We ran r2SCAN on Mn11Sb8 (No. 31) and found that its volume is 20.1 Å³/atom. We ran rev-vdW-DF2 on SbS7F48 (No. 229) and found that its volume is 15.3 Å³/atom. When ordered Sn0.5Ge0.5O2 (No. 14) is calculated with HSE06, the volume is 10.6 Å³/atom. In experiments on La3InN (Pm-3m), the volume is 26.96 Å³/atom (diffraction). We ran r2SCAN on antiperovskite La3InN (Pm-3m) and found that its volume is 27.2 Å³/atom. Measurements on Cs3Au2Br11 (P21/c) find a volume of 35.62 Å³/atom (diffraction). We ran r2SCAN+rVV10 on Cs3Au2Br11 (P21/c) and found that its volume is 34.6 Å³/atom. When BaIn4Se7 (No. 31) is calculated with r2SCAN+rVV10, the volume is 29.7 Å³/atom. When V4SiC2 (No. 63) is calculated with PBEsol, the volume is 10.7 Å³/atom. We ran r2SCAN+rVV10 on La4Si3 (No. 220) and found that its volume is 28.7 Å³/atom.